First-principles data

We ran DFT (r2SCAN) on ordered Sn0.5Ge0.5Se0.5Te0.5 [R-3m, no. 166] (ordering with R-3m symmetry, 38% of pairs unlike) and found that its volume is 26.9 Å³/atom.

When ordered Ta4CoAl0.5Ga0.5 [P422, no. 89] is calculated with DFT (r2SCAN), the volume is 16.2 Å³/atom.

When HgMg2S2Te [P3m1, no. 156] is calculated with DFT (r2SCAN), the theoretical density is 4.542 g cm⁻³, the average distance from each atom to its closest neighbor is 2.529 Å, the unit-cell parameter a is 4.236 Å, the lattice constant c is 20.75 Å and the Mg-site bond length averaged over the 4 nearest neighbours is 2.564 Å.

We ran DFT (LDA) on ZrS2O8 [C2/m, no. 12] (remark: doubtful: it relaxed to a cell whose proportions differ from the given one's by over 8%) and found that its volume is 11.0 Å³/atom. Experimentally, ZrS2O8 (Pnma) has a volume of 11.60 Å³/atom (diffraction).

We ran rVV10 on Zr2SiC [P6_3/mmc, no. 194] (remark: doubtful: it includes the strain energy of another functional's geometry) and found that its enthalpy of formation is -0.74 eV atom⁻¹.

When CsCaP [P4/nmm, no. 129] is calculated with DFT (LDA), the directional harmonic mean hole mass ⟨1/mh*⟩⁻¹ is 0.936 mₑ, the polycrystalline shear modulus in the Voigt-Reuss-Hill approximation is 13.44 GPa, the modulus of elasticity (Hill average) is 34.70 GPa, the elastic stiffness constant C11 is 53.91 GPa and the elastic stiffness constant C12 is 11.11 GPa.

When ZrNbGe2 [P-6m2] (at 5 GPa) is calculated with PBEsol+SOC, the electronic density of states near the Fermi level (within about 0.2 eV) is 0.531 states/eV per atom.

When Cs2MgGe [Cmcm, no. 63] is calculated with MACE-MPA-0 (machine-learned potential), the lowest q = 0 optical phonon frequency ν_opt (minus sign if imaginary) is 37.50 cm-1.

We ran DFT (r2SCAN) on Co5Al6 [Immm, no. 71] (+0.8% strain applied along the [100] axis) and found that its volume is 12.2 Å³/atom.

We ran hybrid DFT (HSE06) on HfTaCN [P3m1] and found that its electronic density of states near the Fermi level (within about 0.2 eV) is 0.332 states/eV per atom.

When KRhSe2 [R-3m, no. 166] is calculated with hybrid DFT (HSE06), the volume is 22.7 Å³/atom.

We ran DFT (r2SCAN) on SrPd4O8 [R-3m, no. 166] ((0001) in-plane biaxial strain of -3%) and found that its unit-cell parameter a is 6.015 Å, its lattice constant c is 18.25 Å, its theoretical density is 5.588 g cm⁻³, its average distance from each atom to its closest neighbor is 2.068 Å, its distance from palladium to the closest atom in its first coordination shell is 2.014 Å and its longest Pd–neighbour distance in the first coordination sphere is 2.121 Å.

We ran PET-OMat-S (machine-learned potential) on Ti3TaCoAl5 [P4mm] and found that its enthalpy of formation is -0.41 eV atom⁻¹.

We ran hybrid DFT (HSE06) on scheelite-type scandium vanadate [I4_1/a, no. 88] and found that its enthalpy of formation is -3.01 eV atom⁻¹.

When RbKNaSb [P-6m2, no. 187] is calculated with hybrid DFT (HSE06), the computed direct band gap is 0.853 eV, the polycrystalline shear modulus in the Voigt-Reuss-Hill approximation is 9.10 GPa, the modulus of elasticity (Hill average) is 22.50 GPa, the total-energy difference E − E_P-3m1 is 4.54 meV/atom, the νH is 0.236 and the longitudinal sound velocity vl (polycrystalline) is 3.064 km/s.

When Cd2Sn2ZnSe5 [R3m, no. 160] (P = 3 GPa) is calculated with DFT (LDA), the computed band-gap energy is 0.00 eV.

We ran hybrid DFT (HSE06) on URhAl [P-62m] (+0.75% uniaxial strain along [0001]) and found that its electronic density of states near the Fermi level (within about 0.2 eV) is 0.469 states/eV per atom, its spin polarization around the Fermi energy is 10.00 % and its highest spin magnetic moment among all atomic sites is 1.983 μB. In the lab, unstrained URhAl (ZrNiAl type, P-62m) shows an ordered moment of 0.94 μB (for U, polarized neutron diffraction).

When MgMnCoPt [P-43m, no. 215] is calculated with DFT (r2SCAN), the volume is 13.9 Å³/atom.

We ran DFT-PBEsol on V2ZrPd4Ge2Si2 [Immm, no. 71] and found that its magnetic moment per atom is 0.24 μB per atom.

We ran rVV10 on MoIr3 [P63/mmc] and found that its electronic density of states near the Fermi level (within about 0.2 eV) is 0.608 states/eV per atom.

We ran DFT (r2SCAN) on TiCo2PdSi4 [Pm, no. 6] and found that its volume is 13.0 Å³/atom.

When Cu2HgGeS2Te2 [C2, no. 5] is calculated with DFT (LDA) (remark: doubtful: it includes the strain energy of another functional's geometry), the enthalpy of formation is -0.22 eV atom⁻¹.

We ran DFT (r2SCAN) on Cd2SiTe4 [I-42m] and found that its ΘD (elastic) is 158.2 K.

We ran SevenNet-l3i5 (machine-learned potential) on Y4AuAsSe2 [P2/m, no. 10] (-1.6% strain applied along the [010] axis) and found that its volume is 25.2 Å³/atom.